Simulation summary

Compound; Space group; System; Functional; Remark; Result; experiment
B2 FeCo(110) surface; Pm3̄m; 7.9 Å slab; SevenNet-0 (machine-learned potential); -; surface energy 2.0 J/m²; -
Pd2TeSe3; P21; neutral Pd-on-Te antisite, 24-atom cell, from the pure elements; GGA-PBEsol; doubtful: it includes the strain energy of another functional's geometry; formation energy 1.8 eV; -
B31 nickel monosilicide(100) surface; -; 10.2 Å slab; r²SCAN+rVV10; -; work function 5.0 eV; NiSi (Pnma): work function = 4.82 eV
V2CoNiSi8; C2/m; -; MACE-MPA-0 (machine-learned potential); -; bulk modulus 112 GPa; -
zinc telluride(110) surface; -; 10.9 Å slab; GGA-PBE; -; electron affinity 3.6 eV; ZnTe (zincblende, F-43m): electron affinity = 3.53 eV
thortveitite (scandium pyrosilicate); C2/m; -; LDA; -; volume 11 Å³ per atom; volume = 11.47 Å³/atom (diffraction)
lithium nickel dioxide(001) surface; I4₁/amd; 8.3 Å slab; GGA-PBE; -; "mean distance to the nearest neighbour 1.934 Å; distance between the film's outermost nuclei 6.804 Å; shortest distance between two atoms 1.889 Å"; -
galena (PbS); Fm-3m; -; GGA-PBEsol; -; formation energy -0.6 eV per atom; formation enthalpy = -100.4 kJ/mol (298 K)
indium monophosphide(110) surface; -; 6.2 Å slab; PBE0@PBE; -; electron affinity 4.1 eV; electron affinity = 4.4 eV ((110) face, derived from the photoelectric threshold)
vanadium-gallium(010) surface; Cmmm; 4.2 Å slab; PW91; -; surface energy 1.8 J/m²; -
Y2Pd2Pb; P4/mbm; -; rev-vdW-DF2; doubtful; density of states within about 0.2 eV of the Fermi level 0.568 states/eV per atom; -
Al₂AgNi(112̄0) surface; R3̄m; 8.4 Å slab; MACE-MPA-0 (machine-learned potential); -; surface energy 1.1 J/m²; -
ordered NbAs₀.₅P₀.₅; Pmm2; -; PET-OMAD-S (machine-learned potential); -; "shear modulus (Hill average) 83.85 GPa; Young's modulus (Hill average) 215.4 GPa; Poisson's ratio (Hill average) 0.284; longitudinal speed of sound in a polycrystal 6.138 km/s; transverse speed of sound in a polycrystal 3.369 km/s; elastic Debye temperature 440.2 K"; -
Sn₃SiGe₂C₆; Cm; -; GGA-PBEsol; doubtful: it includes the strain energy of another functional's geometry; energy of mixing from SnSiC2 and SnGeC2 in the R3m structure -3.103 meV/atom; -
TaTiSi₄; C2; Sb on the Si site (site 1 of 4), 1 in every 20 substituted; GGA-PBEsol; -; substitution energy 2.3 eV; -
AlInO₃; R3c; -; GGA-PBEsol; -; "lowest optical phonon at the zone centre (negative if imaginary) 144.9 cm⁻¹; mean electronic relative permittivity 4.213"; -